DFT results

| Formula | Space group | System | Functional | Calculated minimum direct band gap [eV] | experimental value |
|---|---|---|---|---|---|
| CaZrPb2O6 | F-43m | - | LDA | 2.638 | - |
| GeSn₂Zn₃O₆ | No. 99 | - | DD-r2SCANH | 3.170 | - |
| AgBi₂S₃Cl | No. 11 | (001) in-plane biaxial strain of +2%, no out-of-plane cell relaxation | PBE0@PBE | 2.554 | - |
| In3GaP4 | I-42m | - | BEEF-vdW | 0.635 | In0.75Ga0.25P (P63mc): band gap = 1.6 eV (nanostructure, 10 K, photoluminescence assigned to band-to-band emission) |